Calculated properties

The point defect Pd(Cu) (next to 8 Cu and 4 Pt) in tetragonal Pt-Au-Cu compound Pt2AuCu5 in #139 (on 1 of 20 sublattice sites) was studied in TASK, where its N(E) within ~0.4 eV of EF equals 0.375 states/eV per atom.

Within DFT (PBEsol), Mg3ZnLa4Sn4 in C2/m (remark: doubtful: it relaxed to a cell whose proportions differ from the given one's by over 8%) is found to have a N(E) within ~0.4 eV of EF of 0.542 states/eV per atom, a G_Hill of 34.06 GPa, a Young's modulus E in the Hill approximation of 84.89 GPa, a maximum zone-centre phonon frequency ω_max of the modelled cell of 254.4 cm^-1, a ΔE_mix vs. I4/mmm MgLaSn and I4/mmm ZnLaSn of 4.542 meV/atom and a Poisson's ratio νH in the Hill approximation of 0.246.

Within rev-vdW-DF2, the point defect Sn(Al) in tetragonal Rh-Cu-Al compound Rh3CuAl2 in #123 (on 1 of 8 sublattice sites) is found to have a N(E) within ~0.4 eV of EF of 0.521 states/eV per atom.

Within HISS, the point defect Co(Pd) (site 2 of 4) in tetragonal Pd-Ag-Sn compound Pd9AgSn2 in #123 (on 1 of 18 sublattice sites) is found to have a N(E) within ~0.4 eV of EF of 0.358 states/eV per atom, a spin polarisation near the Fermi level of -0.17 %, a total magnetic moment per cell of 2.031 μB and a maximum site-projected spin moment of 1.986 μB.

Within r2SCAN+rVV10, the point defect Co(Cu) in monoclinic Cu2GeTe3 in #8 (on 1 of 10 sublattice sites) is found to have a N(E) within ~0.4 eV of EF of 0.206 states/eV per atom, a spin polarisation near the Fermi level of -3.37 %, a total magnetic moment per cell of 2.028 μB and a maximum site-projected spin moment of 1.928 μB.

orthorhombic Hf-Nb-Pd-Al compound HfNb5Pd4Al6 in #38 was studied in mBEEF, where its N(E) within ~0.4 eV of EF equals 0.533 states/eV per atom.

Within r2SCAN meta-GGA, the point defect V(Nb)^0 in tetragonal niobium iron boride Nb2FeB2 in #127 (simulation box of 30 atoms) is found to have a N(E) within ~0.4 eV of EF of 0.447 states/eV per atom, a spin polarisation near the Fermi level of 9.94 %, a total magnetic moment per cell of 11.73 μB and a maximum site-projected spin moment of 2.288 μB.

Within r2SCAN meta-GGA, hexagonal zirconium cobalt phosphide Zr2Co12P7 in #174 is found to have a N(E) within ~0.4 eV of EF of 0.420 states/eV per atom and a maximum site-projected spin moment of 1.271 μB.

rhombohedral barium gallium oxide Ba6Ga5O in #167 was studied in r2SCAN meta-GGA (remark: doubtful: the average over energy may be far from the value at the Fermi level itself, and can even change the other way), where its N(E) within ~0.4 eV of EF equals 0.454 states/eV per atom.

Ir2AuZn3 in P4/mmm was studied in r2SCAN+SOC, where its N(E) within ~0.4 eV of EF equals 0.337 states/eV per atom.

Within DFT (PBEsol), Ta substituting for Hf in HfPt3Pd4 in C2/m (1 in 4) (remark: doubtful: it relaxed to a cell whose proportions differ from the given one's by over 8%) is found to have a N(E) within ~0.4 eV of EF of 0.820 states/eV per atom.

Within optB86b-vdW, a neutral Ge-on-Ir antisite (10-fold site) in TiIrGe in P-62c (36-atom cell) is found to have a N(E) within ~0.4 eV of EF of 0.521 states/eV per atom.

Zn substituting for Pt in Ru2PtCuAl2 in P4/mmm (1 in 4) was studied in DFT (PBEsol), where its N(E) within ~0.4 eV of EF equals 0.794 states/eV per atom.

Within r2SCAN+SOC, orthorhombic Au-Ag-Cu compound Au5Ag6Cu in #71 is found to have a N(E) within ~0.4 eV of EF of 0.261 states/eV per atom.

triclinic ordered Sr1.75Ca0.25Ni in #1 was studied in r2SCAN meta-GGA, where its N(E) within ~0.4 eV of EF equals 0.891 states/eV per atom and its ΔE_mix vs. C2/m Ca2Ni and C2/m Sr2Ni equals 4.173 meV/atom.

Within DFT (PBEsol), the point defect V(Ca)^0 (4-fold site) in rhombohedral Ca-Pd compound Ca3Pd2 in #148 (simulation box of 30 atoms) is found to have a N(E) within ~0.4 eV of EF of 0.434 states/eV per atom.

In experiments on Ba2FeWO6 (I4/m), the ordered moment is 3.49 μB (for Fe, 10 K, neutron powder diffraction). double perovskite Ba2FeWO6 in #225 was studied in WC, where its N(E) within ~0.4 eV of EF equals 0.265 states/eV per atom, its spin polarisation near the Fermi level equals -99.79 % and its maximum site-projected spin moment equals 3.701 μB.

Within r2SCAN meta-GGA, the point defect Si(Ga) (site 1 of 3) in rhombohedral Mn-Ga compound MnGa in #166 (on 1 of 13 sublattice sites) is found to have a N(E) within ~0.4 eV of EF of 0.512 states/eV per atom, a spin polarisation near the Fermi level of -23.76 % and a maximum site-projected spin moment of 3.199 μB.

Within r2SCAN+SOC, Ni2InBi in P-6m2 is found to have a N(E) within ~0.4 eV of EF of 0.595 states/eV per atom.

Within optB86b-vdW, the point defect Nb(Ti) (site 2 of 3) in monoclinic Mg-Ti-Ni compound MgTi5Ni6 in #12 (on 1 of 10 sublattice sites) is found to have a N(E) within ~0.4 eV of EF of 0.956 states/eV per atom.

The point defect Hf(V) in cubic Nb-V-Mo compound Nb2VMo in #216 (on 1 of 8 sublattice sites) was studied in r2SCAN meta-GGA, where its N(E) within ~0.4 eV of EF equals 1.188 states/eV per atom.

A neutral Cu-on-Hf antisite (6-fold site) in Hf3Cu4Si4 in C2/m (33-atom cell) was studied in HSE06 hybrid DFT, where its N(E) within ~0.4 eV of EF equals 0.263 states/eV per atom.

Within mTASK, TaMoIr3Co3 in Amm2 (remark: doubtful: the cells may be in different spin or electronic states, so their differences needn't come from the stated change) is found to have a N(E) within ~0.4 eV of EF of 0.673 states/eV per atom.

Within HSEsol, the point defect V(Hf)^0 in orthorhombic Hf-Zr-Al compound Hf2Zr2Al3 in #65 (simulation box of 28 atoms) is found to have a N(E) within ~0.4 eV of EF of 0.529 states/eV per atom.